Simulation summary

## NaLi3B2F10 [C2/m], -0.5% biaxial strain in the (001) plane
PBEsol results
remark: without LO-TO splitting
maximum zone-center phonon frequency (no LO-TO splitting): 1077 cm⁻¹

## SrPd2P2 [I4/mmm]
HISS results
calculated Eg: 0.00 eV
experiment: band gap = 0 eV (a metal, no gap)

## ordered Ga0.8Al0.2Sb0.2As0.8 [R3m, #160]
r²SCAN results
remark: without LO-TO splitting
maximum zone-center phonon frequency (no LO-TO splitting): 344 cm⁻¹

## Ti2Al3 [C2/m, #12]
PBEsol results
longitudinal sound velocity vl (polycrystalline): 7.158 km s⁻¹
vt (polycrystal): 3.926 km s⁻¹
elastic-constant Debye temperature TD: 518.1 K

## Zn2CdAl2 [I4/mmm, #139]
PBEsol results
calculated Eg: 0.00 eV

## Ag2CuSiTe4 [I-42m, #121]
r²SCAN+SOC results
density of electronic states g(E) within roughly 0.2 eV on either side of the Fermi level: 0.465 states/eV per atom

## HgGa2PbCl4 [C2/m, #12]
HSE06 results
calculated direct gap Eg,dir: 2.954 eV
harmonic average of the effective mass of holes over crystal directions: 0.696 m₀

## ordered W0.75Mo0.25Se2 [P-6m2, #187]
TASK results
calculated Eg: 1.14 eV

## W5TiN6 [P-6m2]
rev-vdW-DF2 results
density of electronic states g(E) within roughly 0.4 eV on either side of the Fermi level: 0.438 states/eV per atom

## orthorhombic zinc germanium nitride [Pna21, #33], +1.5% biaxial strain in the (001) plane
HSE06 results
calculated direct gap Eg,dir: 3.171 eV
experiment: unstrained ZnGeN2 (Pna21): band gap = 3.4 eV (photoluminescence)

## In5N4 [R-3m]
rVV10 results
remark: without LO-TO splitting
maximum zone-center phonon frequency (no LO-TO splitting): 465 cm⁻¹

## Rb2AuCuSe2 [C2/m, #12], +2% uniaxial strain along [001], other dimensions held
PBEsol results
remark: without LO-TO splitting
maximum zone-center phonon frequency (no LO-TO splitting): 313 cm⁻¹

## ordered Cd0.75Hg0.25Te [R3m, #160], +1.5% uniaxial strain along [1-100]
PBEsol results
remark: doubtful: differences from other cells or methods may come from unequal k-meshes, smearings or other settings; without LO-TO splitting
maximum zone-center phonon frequency (no LO-TO splitting): 154 cm⁻¹

## CoNi3Cu2 [P2/m, #10]
r²SCAN results
formation enthalpy: 0.05 eV/atom

## WReS3Se [P3m1, #156]
r²SCAN+D3(BJ)+SOC results
density of electronic states g(E) within roughly 0.2 eV on either side of the Fermi level: 0.472 states/eV per atom

## BaLa2Ag [P4mm, #99]
PET-MAD-S 1.6 (machine-learned potential) results
Voigt–Reuss–Hill shear modulus: 12.27 GPa
modulus of elasticity (Hill average): 31.49 GPa
C11: 45.86 GPa
C12: 16.20 GPa
C13: 17.17 GPa
C33: 29.29 GPa

## ScAuO [P4/nmm, #129]
r²SCAN results
average volume per atom: 15.3 Å3/atom

## CaAuAs [Cmcm, #63]
r²SCAN results
average volume per atom: 22.4 Å3/atom

## Zr2Ti3Ir [R-3m, #166]
r²SCAN results
ρ0λ along c: 13.47 10⁻¹⁶ Ω m²

## CaCd2In [Fm-3m, #225], on the lattice of CaAg2In
r²SCAN-L results
calculated Eg: 0.00 eV

## ordered BeSn0.5Ge0.5P2 [I-4, #82], -1% biaxial strain in the (001) plane
HSE06 results
average volume per atom: 18.3 Å3/atom

## CdIn2SiAs4 [I-42m]
optB88-vdW results
remark: doubtful: it includes the strain energy of another functional's geometry
formation enthalpy: -0.14 eV/atom

## ordered Mg0.2Cd0.8S0.6Te0.4 [I-4m2, #119]
PBEsol results
Voigt–Reuss–Hill shear modulus: 14.66 GPa
modulus of elasticity (Hill average): 40.12 GPa
C11: 78.56 GPa
C12: 31.23 GPa
C13: 44.44 GPa

## hexagonal tungsten disilicide [P6222, #180], +2% biaxial strain in the (10-10) plane
r²SCAN results
minimum optical phonon frequency ω_min at the Γ point (imaginary modes negative): 147.9 cm⁻¹